With DFT (PBEsol), we obtain for RbLiF2 in C2/c a mean atomic volume of 15.5 A^3/atom. Measurements on it find a volume of 15.92 Å³/atom (diffraction). With PBE+D3(BJ), we obtain for a freestanding sheet of BiSb5Te9 in Cm (1-layer-thick film) a calculated VBM–CBM gap of 0.77 eV. With DFT (r2SCAN), we obtain for Ge substituting for Al in GaAlNP in R3m (1 in 7) an energy of substitution of 1.51 eV. Calculations on the (11-20) surface plane of tantalum hemicarbide (Ta2C) in R-3m (4.6 Å thick layer) with DFT (PBEsol) yield a workfunction of 3.81 eV. With DFT (PBE), we obtain for nickel disilicide (NiSi2) in I4/mcm (remark: doubtful: it includes the strain energy of another functional's geometry) an enthalpy of formation of -0.22 eV/atom. Experimentally, NiSi2 (CaF2 type, Fm-3m) has a formation enthalpy of -0.299 eV/atom. Calculations on Cl11Cs4GeISn in Cm with DFT (r2SCAN) yield a mean nearest-neighbor distance d_NN(Cl) of 2.384 Å and a mean nearest-neighbor distance d_NN(I) of 2.819 Å. Calculations on tungsten digermanide (WGe2) in I4/mmm with DFT (PBE) yield an a of 3.341 Å, a cell parameter along the c axis of 8.288 Å, a crystallographic density D_x of 11.81 g/cm3, a mean nearest-neighbor separation of 2.703 Å and a minimum distance between any two atoms of 2.695 Å. In experiments on it, a = 3.32, c = 8.192 Å (β, MoSi2 type, synthesised at high pressure) and the density is 12.1 g/cm³ (MoSi2 type, X-ray density, Ge-rich limit of homogeneity range, X-ray powder diffraction). With DFT (PBE), we obtain for the (11-20) surface plane of PbSe2Sn in R-3m (17.3 Å thick layer) a surface energy of 0.24 J/m2. With DFT (r2SCAN), we obtain for the (0 1 0) surface plane of Mo3Ta2W in Amm2 (9.2 Å thick layer) (remark: doubtful) a density of states N(E) averaged over approximately E_F ± 0.2 eV of 0.666 states/eV per atom. Calculations on Ga4Sb3As in P-43m with DFT (PBEsol) yield an aggregate shear-wave velocity V_S of 2.428 km/s and a Debye temperature Θ_D from the average sound velocity of 267.3 K. With DFT (PBEsol), we obtain for HfSnS2Se2 in P3m1 a calculated largest energy gap near the Fermi level of 0.562 eV and a calculated occupied-unoccupied gap of 0.562 eV. Calculations on Mo2N6Ta3W in P3 with DFT (PBEsol) yield a mean atomic volume of 11.0 A^3/atom.